Simulation summary

Q: What does r²SCAN give for Cs2TeSe4 in #63?
A: The density is 4.60 g/cm³, the energy above competing phases is -5 meV/atom and the cohesive energy is 2.73 eV/atom.

Q: What does GGA-PBEsol give for KY2CuS4 in #63?
A: The energy of formation is -1.73 eV per atom.

Q: What does GGA-PBE give for Cr2Co4GeSi in #123?
A: The net moment is 1.00 μB per atom.

Task: estimate the r2SCAN+D4 result for silane in #121.
Answer: net moment 0.00 μB per atom

Q: What does r²SCAN give for LiGe in #88?
A: The energy of formation is -0.31 eV per atom.

Q: What does GGA-PBE give for LaAu2Ge in Cmcm?
A: The density is 11.37 g/cm³, the cohesive energy is 4.19 eV/atom and the states at Fermi level is 0.55 per eV per atom.

In the lab, CaRh6As4 (P-6m2) shows a volume of 15.33 Å³/atom (diffraction).
Task: estimate the r²SCAN result for CaRh6As4 in #187.
Answer: volume 15.5 Å³ per atom

Task: estimate the r2SCAN+U result for KCaMnO4 in #63 (remark: the magnetic order is undecided).
Answer: net moment 0.00 μB per atom

Q: What does r2SCAN+rVV10 give for Tl2WBr6 in #87?
A: The density is 6.56 g/cm³, the energy above competing phases is -31 meV/atom and the cohesive energy is 3.21 eV/atom.

Task: estimate the r2SCAN+rVV10 result for BaSrAl8Te14 in #5.
Answer: energy of formation -0.73 eV per atom

Q: What does r²SCAN give for ZrNbC2 in #166?
A: The net moment is 0.00 μB per atom.

Task: estimate the r2SCAN+U result for potassium vanadium trifluoride in #140.
Answer: energy of formation -3.07 eV per atom